Calculated properties

When Co2Zn2Si in P-3m1 is calculated with HSE06, the calculated VBM–CBM gap is 0.00 eV. We ran r²SCAN on Al8P5Sb3 in Pm and found that its calculated VBM–CBM gap is 0.76 eV. When Sr4CaCdO6 in C2/m is calculated with PBEsol, the effective mass of electrons is 0.38 m_e. We ran SCAN on CaIrO3-type magnesium metagermanate (+1% (010) biaxial strain) and found that its energy difference ΔE with respect to the unstrained lattice is 2.392 meV per atom and its avg. in-plane stress (+ = tension) is 4.749 GPa. When Ta2Se in P4/nmm ([110] axis strained uniaxially by -2.4%) is calculated with r2SCAN+D3(BJ) (remark: without LO-TO splitting), the highest phonon wavenumber at q = 0 (without LO–TO splitting) is 216 1/cm. When LaRuP in P4/nmm is calculated with HSE06, the DOS near EF (about ±0.2 eV) is 0.235 states/eV per atom. When ordered Ge0.125Si0.875 in Pmm2 is calculated with PET-OMAD-S (machine-learned potential), the volume is 20.3 Å³/atom. When PtPdAgGa in P4mm (lattice fixed to that of PtPdAgAl) is calculated with PBEsol, the DOS near EF (about ±0.2 eV) is 0.259 states/eV per atom, the average Fermi velocity is 9.364 10⁵ m/s, the directionally averaged bare plasma frequency is 6.752 eV, the in-plane Drude plasma frequency is 6.257 eV, the ħω_p,c is 7.647 eV and the directionally averaged resistivity–mean free path product is 11.41 10⁻¹⁶ Ω m². We ran SevenNet-l3i5 (machine-learned potential) on ScPdCuGe2 in I-4m2 and found that its arithmetic mean of the Voigt and Reuss shear moduli is 13.98 GPa, its isotropic Young's modulus in the Voigt–Reuss–Hill (VRH) scheme is 40.25 GPa, its c11 is 110.5 GPa, its c12 is 108.7 GPa, its c13 is 99.59 GPa and its c33 is 185.3 GPa. When cinnabar (mercuric sulfide) in P3_221 (-3% (10-10) biaxial strain) is calculated with rev-vdW-DF2, the energy difference ΔE with respect to the unstrained lattice is 6.361 meV per atom and the avg. in-plane stress (+ = tension) is -1.453 GPa. When Ca3Sn in Pm-3m is calculated with r²SCAN, the E_form is -0.52 eV per atom. When TiFeCoGa in F-43m (lattice fixed to that of TiFeCoAl) is calculated with LDA, the magnetic moment per atom is 0.00 μB per atom. We ran HSE06 on ilmenite-type LN in R-3 (-1% (11-20) biaxial strain) (remark: without LO-TO splitting) and found that its highest phonon wavenumber at q = 0 (without LO–TO splitting) is 812 1/cm. When unstrained LiNbO3 (R-3) is measured, the highest zone-centre phonon is 738 cm⁻¹ (powder, Raman scattering). We ran MACE-MPA-0 (machine-learned potential) on Ba3Bi2O8 in R-3m and found that its lowest zone-centre optic mode frequency (negative when imaginary) is -84.71 1/cm. We ran r²SCAN on WRh in Pmma (-1.2% biaxial strain in the (010) plane) (remark: without LO-TO splitting) and found that its highest phonon wavenumber at q = 0 (without LO–TO splitting) is 235 1/cm. We ran PBEsol on SrCa2MgO4 in Cmmm and found that its hole conductivity effective mass (directional harmonic mean) is 0.847 m_e, its arithmetic mean of the Voigt and Reuss shear moduli is 69.79 GPa, its isotropic Young's modulus in the Voigt–Reuss–Hill (VRH) scheme is 173.9 GPa, its Γ-point frequency of the computational cell's topmost phonon branch is 484.1 1/cm, its polycrystalline Poisson's ratio ν (Hill average) is 0.246 and its aggregate compressional wave velocity VP is 7.188 km s⁻¹.